Task: estimate the PET-OMat-S (machine-learned potential) result for NaHg<sub>2</sub>GaS<sub>4</sub> (space group I-42m).
Answer: formation energy -0.54 eV/atom

Q: What does r2SCAN give for BeAg2SnS4 (space group I-42m)?
A: The formation energy is -0.53 eV/atom.

Q: What does optB88-vdW give for Sr<sub>2</sub>LuWO<sub>6</sub> (space group C2/m)?
A: The formation energy is -3.35 eV/atom.

Task: estimate the HSE06 result for RbZnP (space group P-6m2) (remark: doubtful: it includes the strain energy of another functional's geometry).
Answer: formation energy -0.47 eV/atom

Task: estimate the PET-MAD-S 1.6 (machine-learned potential) result for TaNbWC2 (space group P2/m).
Answer: formation energy -0.51 eV/atom

Q: What does PBEsol give for ReMoB2 (space group Amm2)?
A: The formation energy is -0.35 eV/atom.

Task: estimate the AM05 result for Rh<sub>2</sub>Co<sub>3</sub>Ni (space group C2/m) (remark: doubtful: it includes the strain energy of another functional's geometry).
Answer: formation energy 0.08 eV/atom

Q: What does HSE06 give for SrB<sub>2</sub>SiS<sub>6</sub> (space group P1) (remark: doubtful: it includes the strain energy of another functional's geometry)?
A: The formation energy is -0.94 eV/atom.

Q: What does SevenNet-0 (machine-learned potential) give for ZrTi<sub>3</sub>N<sub>2</sub> (space group Amm2)?
A: The formation energy is -1.30 eV/atom.

Q: What does r2SCAN give for PbSbO2Br (space group Cmcm)?
A: The formation energy is -1.39 eV/atom.

Task: estimate the RPA@r²SCAN result for cubic perovskite KTaO<sub>3</sub> (initial structure: P4mm).
Answer: formation energy -2.88 eV/atom
As measured, it has a formation enthalpy of -1408 kJ/mol (perovskite, powder, calorimetry).

Q: What does PBEsol give for VFeCoGe (space group F-43m)?
A: The formation energy is -0.31 eV/atom.

Task: estimate the HSE06 result for Y<sub>2</sub>ZrC<sub>3</sub> (space group I4/mmm).
Answer: formation energy -0.24 eV/atom

Task: estimate the HSE06 result for La2CoNiS6 (space group R-3).
Answer: formation energy -1.26 eV/atom

Q: What does MS1 give for Y2InSn (space group Amm2)?
A: The formation energy is -0.77 eV/atom.

Task: estimate the PBEsol result for Al<sub>5</sub>As<sub>2</sub>Sb<sub>3</sub> (space group Imm2).
Answer: formation energy -0.23 eV/atom